Calculated properties

Q: What does PBEsol give for matlockite-type BaFBr?
A: The hole mass (harmonic mean over directions) is 1.048 m_e, the shear modulus (Hill average) is 18.91 GPa, the Young's modulus (Hill average) is 49.48 GPa, the elastic constant C11 is 70.49 GPa and the elastic constant C12 is 26.52 GPa.
Measurements on it find a C11 of 71.3 GPa (sound velocities) and a C12 of 25 GPa (sound velocities).

Task: estimate the LDA result for Ca1 Tl3 (Pm$\bar{3}$m, no. 221).
Answer: density of states within about 0.2 eV of the Fermi level 0.522 states/eV per atom and mean Fermi velocity 9.184 10⁵ m/s

Task: estimate the PBEsol result for Ag3 Br4 Li1 (Pm$\bar{3}$m, no. 221).
Answer: longitudinal speed of sound in a polycrystal 3.228 km/s, transverse speed of sound in a polycrystal 1.401 km/s and elastic Debye temperature 166.9 K

Task: estimate the PET-OMAD-S (machine-learned potential) result for Mo1 Nb1 (Pm$\bar{3}$m, no. 221).
Answer: shear modulus (Hill average) 56.79 GPa, Young's modulus (Hill average) 155.7 GPa, elastic constant C11 320.1 GPa, elastic constant C12 141.9 GPa, elastic constant C44 41.65 GPa and Poisson's ratio (Hill average) 0.371

Task: estimate the PBEsol result for cubic lithium bismuthide.
Answer: volume 18.6 Å³ per atom

Q: What does PET-OMAD-S (machine-learned potential) give for BeSO4 (I-4)?
A: The volume is 11.9 Å³ per atom.
In the lab, it shows a volume of 11.59 Å³/atom (diffraction).

Q: What does PBEsol give for iron pyrite (FeS$_{2}$) (at 10 GPa)?
A: The shear modulus (Hill average) is 171.0 GPa, the Young's modulus (Hill average) is 410.8 GPa, the elastic constant C11 is 540.5 GPa, the elastic constant C12 is 73.20 GPa and the elastic constant C44 is 138.5 GPa.
In the lab, FeS2 (Pa-3) at ambient pressure shows a C12 of 31 GPa (single crystal, 300 K). In the lab, FeS2 (pyrite, Pa-3) at ambient pressure shows a shear modulus of 132.5 GPa, a Young's modulus of 299.9 GPa, a C11 of 379.4 GPa (single crystal, 298 K) and a C44 of 109.4 GPa (single crystal, 298 K).

Q: What does PET-MAD-S 1.6 (machine-learned potential) give for Al4Sb3As (R3m)?
A: The lowest optical phonon at the zone centre (negative if imaginary) is 43.60 cm⁻¹, the mean lattice thermal conductivity at 300 K is 30.71 W/(m K), the lattice thermal conductivity across the c axis at 300 K is 33.97 W/(m K) and the mean lattice thermal conductivity at 300 K with a single isotope of each element is 31.29 W/(m K).

Q: What does PBEsol give for rhombohedral barium titanate (-1.5% uniaxial strain along [0001])?
A: The lowest optical phonon at the zone centre (negative if imaginary) is 152.8 cm⁻¹.

Q: What does PBE give for Ge1 Sn1 (F$\bar{4}$3m, no. 216)?
A: The density of states within about 0.4 eV of the Fermi level is 0.077 states/eV per atom and the energy of mixing from Ge and Sn in the Fd-3m structure is 28.94 meV/atom.

Task: estimate the rSCAN result for TiNbN2 (P-6m2) (on the lattice of TiMoN2).
Answer: density of states within about 0.2 eV of the Fermi level 0.580 states/eV per atom and mean Fermi velocity 2.516 10⁵ m/s

Task: estimate the PBEsol result for B2 N1 P1 (P$\bar{4}$m2, no. 115) (-0.5% uniaxial strain along [001]).
Answer: transverse speed of sound in a polycrystal 8.179 km/s and elastic Debye temperature 1306 K

Q: What does PET-OMAD-S (machine-learned potential) give for B1 Ga3 P4 (P$\bar{4}$3m, no. 215)?
A: The longitudinal speed of sound in a polycrystal is 6.418 km/s, the transverse speed of sound in a polycrystal is 3.615 km/s and the elastic Debye temperature is 460.1 K.

Q: What does PBE give for Mo1 Nb1 Ta1 (P3m1, no. 156)?
A: The density of states within about 0.2 eV of the Fermi level is 0.904 states/eV per atom.

Task: estimate the PBE result for Al1 Pt1 Ti2 (P4/mmm, no. 123).
Answer: density of states within about 0.2 eV of the Fermi level 1.136 states/eV per atom and mean Fermi velocity 3.131 10⁵ m/s

Task: estimate the PBEsol result for Ge2 Ta1 Ti1 (R$\bar{3}$m, no. 166).
Answer: lowest optical phonon at the zone centre (negative if imaginary) 141.7 cm⁻¹, resistivity from phonons at 300 K (in the basal plane) 47.81 μΩ cm, resistivity from phonons at 300 K (along c) 56.05 μΩ cm, electron-phonon coupling constant λ 0.723 and electrons' mean free path at 300 K 2.691 nm